| compound | space group | system | expt. | theory | remark | result |
|---|---|---|---|---|---|---|
| BiSb3S6 | - | sheet, fixed BiSb3Se6 cell | - | HSE06@PBE | doubtful | CBM depth below vacuum 5.24 eV |
| defect chalcopyrite Ga2CdS4 | I-4 | - | smallest direct gap 3.44 eV (direct, optical absorption) | DFT-PBEsol | - | calculated E_g (direct) 2.107 eV |
| PbSnBa2O6 | P4/mmm | - | - | DFT-PBEsol | doubtful | density of states within about 0.2 eV of the Fermi energy 0.048 states/eV per atom |
| GeSi2O6 | C2 | - | - | HSEsol | - | calculated E_gap 6.41 eV |
| CsBiO3 | Pm-3m | -0.8% uniaxial strain along [001] | - | DFT (LDA) | doubtful | density of states within about 0.2 eV of the Fermi energy 0.666 states/eV per atom |
| MoWTa2Se8 | Pmm2 | (010)-plane biaxial strain: +3.6%, cell clamped out of plane | - | DFT (LDA) | doubtful | density of states within about 0.4 eV of the Fermi energy 0.467 states/eV per atom |
| NaO | Immm | - | NaO (P-62m): highest zone-centre phonon 794 cm⁻¹ (powder, Raman) | DFT-PBE | without LO-TO splitting | top zone-centre optical mode 820 cm-1 |
| AgLaOS | P3m1 | under biaxial strain of +1.6% in the (0001) plane | - | DFT-PBE | - | E_strained − E_unstrained 7.295 meV/atom; half-trace of the in-plane stress tensor (compression negative) 3.252 GPa |
| Li4AgCl5 | R-3m | - | - | r2SCAN+D3(BJ) | - | m_e* 0.78 m_e |
| HfZnCu2Se4 | I-4 | - | - | WC | - | calculated E_g (direct) 1.332 eV |
| Pb3ZnO4 | P4mm | uniaxial strain ∥ [100]: +0.5% | - | revPBE+D3(BJ) | - | directionally averaged hole effective mass (harmonic mean) 2.375 m_e; E_strained − E_unstrained -0.026 meV/atom; uniaxial tensile stress (negative in compression) -0.066 GPa |
| Mg14CuMnO16 | P4/mmm | - | - | DFT-r2SCAN | - | highest spin magnetic moment among all atomic sites 3.862 Bohr magnetons |
| InB2N3 | Cmc21 | - | - | DFT-PBEsol | doubtful | m_e* 0.84 m_e |
| Cu3Se2 | P4mm | - | Cu3Se2 (P-421m): formation enthalpy -98.9 kJ/mol (powder, 298.15 K, calorimetry) | DFT-PBE | doubtful: it includes the strain energy of another functional's geometry | formation enthalpy -0.07 eV atom⁻¹ |
| Bi4MnHfCa2 | P-4m2 | - | - | DFT-PBE | - | density of states within about 0.2 eV of the Fermi energy 0.495 states/eV per atom; spin polarisation near the Fermi level -57.96 %; highest spin magnetic moment among all atomic sites 3.488 Bohr magnetons |
| AlGa4BN6 | P3m1 | - | - | MS2 | - | calculated E_gap 2.56 eV |
| MoGeSi | I4mm | under biaxial strain of +1% in the (001) plane | - | DFT-PBEsol | doubtful | density of states within about 0.2 eV of the Fermi energy 0.117 states/eV per atom |
| HgCd2SSe2 | I-4m2 | - | - | DFT-r2SCAN | - | calculated E_gap 0.50 eV |
| stannite-type SnFeCu2Se4 | - | under biaxial strain of +1.5% in the (001) plane | - | DFT (LDA) | - | net spin moment 0.00 Bohr magnetons per atom |
| AlIn2AsSb2 | Pm | under biaxial strain of +0.5% in the (010) plane | - | CHGNet 0.3.0 (machine-learned potential) | - | E_strained − E_unstrained 0.175 meV/atom; half-trace of the in-plane stress tensor (compression negative) 0.134 GPa |
| Co2RhPt | P2/m | - | - | WC | - | density of states within about 0.2 eV of the Fermi energy 1.382 states/eV per atom; average Fermi velocity 2.420 10⁵ m/s; spin polarisation near the Fermi level -56.85 %; highest spin magnetic moment among all atomic sites 1.944 Bohr magnetons |
| Sr2TiSnO6 | I4/m | at 8 GPa | - | DFT-PBE | - | cell length a 5.557 angstrom; cell length c 8.016 angstrom; D_calc 5.873 g/cm³; average nearest-neighbor distance ⟨d_NN⟩ 2.084 angstrom; shortest Ti nearest-neighbour distance 1.947 angstrom; maximum distance from Ti to its first-shell neighbors 1.955 angstrom |
| face-centered cubic Ta | - | - | Ta (P-421m): volume 18.41 Å³/atom (diffraction) | DFT-PBEsol | - | mean atomic volume 18.2 Å3/atom |
| TiZrN2 | P-6m2 | under biaxial strain of -0.75% in the (0001) plane | - | DFT (LDA) | - | mean atomic volume 10.2 Å3/atom |
| V2ScLiO7 | C2 | - | - | PBE+U | - | net spin moment 0.00 Bohr magnetons per atom |
| AuCu3-type YIn3 | Pm-3m | - | volume 24.33 Å³/atom (diffraction) | PET-OMAD-S (machine-learned potential) | - | mean atomic volume 23.8 Å3/atom |
| SrZnAsI | Pmm2 | - | - | DFT-PBEsol | - | formation enthalpy -0.71 eV atom⁻¹ |
| InAlN2 | C2/m | - | - | DFT-PBE | - | mean atomic volume 11.0 Å3/atom |
| In3Sc5N8 | Pmm2 | - | - | B3LYP | - | calculated E_gap 2.43 eV |
| delta-WN | - | - | - | DFT-PBEsol | - | density of states within about 0.2 eV of the Fermi energy 0.504 states/eV per atom; average Fermi velocity 7.194 10⁵ m/s |
| AuGaNI | R3m | - | - | r2SCAN+D3(BJ) | - | density of states within about 0.2 eV of the Fermi energy 0.296 states/eV per atom; average Fermi velocity 6.806 10⁵ m/s |
| Ti2ZrSr3O9 | Cmmm | under biaxial strain of -0.75% in the (001) plane | - | DFT-r2SCAN | - | calculated E_g (direct) 2.911 eV |